Task: estimate the PBEsol result for MnRuAl intermetallic (space group P4/nmm) (with the lattice vectors of MnFeAl).
Answer: calculated band gap 0.0 eV

Q: What does r2SCAN give for GaAlBAs3 (space group P3m1) (+1.5% biaxial strain parallel to (0001))?
A: The volume per atom is 20 Å^3/atom.

Q: What does PBEsol give for WAu5 (space group R32)?
A: The Hill shear modulus is 37.82 GPa, the VRH Young's modulus is 106.8 GPa, the elastic stiffness constant C11 is 311.2 GPa, the elastic stiffness constant C12 is 178.3 GPa, the elastic stiffness constant C13 is 152.5 GPa and the elastic stiffness constant C33 is 251.7 GPa.

Task: estimate the LDA result for ZrTiAu2Al2 (space group C2/m).
Answer: electronic DOS in a window of about ±0.4 eV centered on the Fermi energy 0.810 states/eV per atom

Task: estimate the HSE06 result for Ba2SrSO6 (space group Fm-3m).
Answer: calculated band gap 5.4 eV

Task: estimate the HSE06 result for ordered In0.25Al0.75P0.5Sb0.25As0.25 (space group Amm2) (at a pressure of 3 GPa).
Answer: calculated lowest direct bandgap 0.773 eV

Task: estimate the r2SCAN result for β-gallium mononitride.
Answer: unit cell dimension a 4.506 Å, crystal density 6.077 g/cm^3, mean nearest-neighbor separation 1.951 Å, distance from gallium to the closest atom in its first coordination shell 1.951 Å and maximum first-shell bond length around gallium 1.951 Å
When it is measured, a = 4.511 Å (cubic (c-GaN), 300 K) and the density is 6.095 g/cm³ (zincblende).

Q: What does PET-MAD-S 1.6 (machine-learned potential) give for γ-Nb4N3?
A: The enthalpy of formation is -1.2 eV per atom.

Task: estimate the PET-OMAD-S (machine-learned potential) result for Hf2W3VC6 (hafnium tungsten vanadium carbide) (space group P3m1) (remark: without LO-TO splitting).
Answer: top zone-centre optical mode 723 cm⁻¹

Q: What does PBEsol give for Pd9MgZn2 (space group P-3m1)?
A: The enthalpy of formation is -0.4 eV per atom.

Q: What does r2SCAN give for RbNbSe3 (rubidium niobium selenide) (space group Cmc21) (+1% biaxial strain parallel to (001))?
A: The maximum first-shell bond length around selenium is 2.907 Å and the perpendicular strain ε_⊥ along the (001) normal is -0.128 %.

Task: estimate the r2SCAN result for Ag2HgSnS2Te2 (space group C2).
Answer: mean Te–neighbor distance (4 nearest neighbors) 2.807 Å

Task: estimate the PBEsol result for In6P3AsSb2 (space group P3m1).
Answer: enthalpy of formation -0.1 eV per atom

Task: estimate the PBEsol result for Y2Rh2In intermetallic (space group Immm).
Answer: volume per atom 21 Å^3/atom

Q: What does PBEsol give for In4P2AsSb (space group I-4) (remark: without LO-TO splitting)?
A: The top zone-centre optical mode is 309 cm⁻¹.

Q: What does r2SCAN give for SnGeSi (space group P3m1)?
A: The enthalpy of formation is 0.1 eV per atom.

Q: What does PBEsol give for Na8Se3O (space group Pm-3m)?
A: The elastic Debye temperature θ_D is 264.1 K.

Task: estimate the GAM result for NiZnAs (space group P4/nmm).
Answer: enthalpy of formation -0.1 eV per atom

Task: estimate the r2SCAN+SOC result for LaRh2B2O (space group I4/mmm) (shear strain of +1.5% between the [110] and [001] directions).
Answer: electronic DOS in a window of about ±0.2 eV centered on the Fermi energy 0.337 states/eV per atom, strain energy 0.822 meV/atom and shear component of the stress tensor 1.381 GPa

Q: What does PBEsol give for Mg2Zn4S5Se (space group P3m1)?
A: The enthalpy of formation is -1.0 eV per atom.

Q: What does PBEsol give for ReRh2 intermetallic (space group Cmcm) (+2% biaxial strain parallel to (010))?
A: The electronic DOS in a window of about ±0.2 eV centered on the Fermi energy is 0.670 states/eV per atom, the strain energy is 22.27 meV/atom and the average in-plane stress (tensile positive) is 12.47 GPa.

Task: estimate the LDA result for CdHgZn4Se2Te4 (space group C2) (remark: doubtful: the gap is so narrow that the bands may be inverted).
Answer: m_h* (harmonic average over directions) 0.079 m₀

Task: estimate the PBEsol result for FrBe2BO3F2 (space group R32) (+2% biaxial strain in the (0001) plane, other dimensions held).
Answer: strain energy 8.230 meV/atom and average in-plane stress (tensile positive) 4.500 GPa

Task: estimate the MACE-MPA-0 (machine-learned potential) result for Ca3FeNb2O9 (calcium iron niobium oxide) (space group P-3m1).
Answer: volume per atom 13 Å^3/atom

Q: What does r2SCAN+SOC give for TaAu intermetallic (space group Cmme) (at a pressure of 5 GPa)?
A: The electronic DOS in a window of about ±0.2 eV centered on the Fermi energy is 0.674 states/eV per atom and the mean carrier speed at the Fermi energy is 4.931 10⁵ m/s.

Q: What does PET-OMat-S+D3(BJ) (machine-learned potential) give for RbIrSe2 (rubidium iridium selenide) (space group R-3m) (remark: without LO-TO splitting)?
A: The top zone-centre optical mode is 216 cm⁻¹.

Q: What does LDA give for MgAuIn intermetallic (space group F-43m)?
A: The electronic DOS in a window of about ±0.2 eV centered on the Fermi energy is 0.381 states/eV per atom, the mean carrier speed at the Fermi energy is 10.95 10⁵ m/s, the Hill shear modulus is 23.06 GPa, the VRH Young's modulus is 63.16 GPa, the elastic stiffness constant C11 is 109.1 GPa and the elastic stiffness constant C12 is 66.30 GPa.

Q: What does M06-SX give for Ta2CO (space group P4/mmm)?
A: The calculated band gap is 0.0 eV.

Task: estimate the N12 result for Ga2AlAs3 (gallium aluminum arsenide) (space group I-4m2) (-1% biaxial strain parallel to (001)).
Answer: volume per atom 22 Å^3/atom

Task: estimate the PBEsol result for Ti3Pt4 intermetallic (space group I4/mmm).
Answer: wavenumber of the lowest-lying optical phonon at the Brillouin zone centre (negative if imaginary) 64.92 cm⁻¹

Q: What does LDA give for Ba3LaO4 (barium lanthanum oxide) (space group C2/m) (-4.5% (001) biaxial strain, out-of-plane dimension fixed)?
A: The electronic DOS in a window of about ±0.2 eV centered on the Fermi energy is 0.209 states/eV per atom.

Task: estimate the SCAN result for SrCO3 (space group R3m) (-0.75% uniaxial strain along [0001]).
Answer: volume per atom 13 Å^3/atom
Experimentally, unstrained SrCO3 (Pnma) has a volume of 12.84 Å³/atom (diffraction).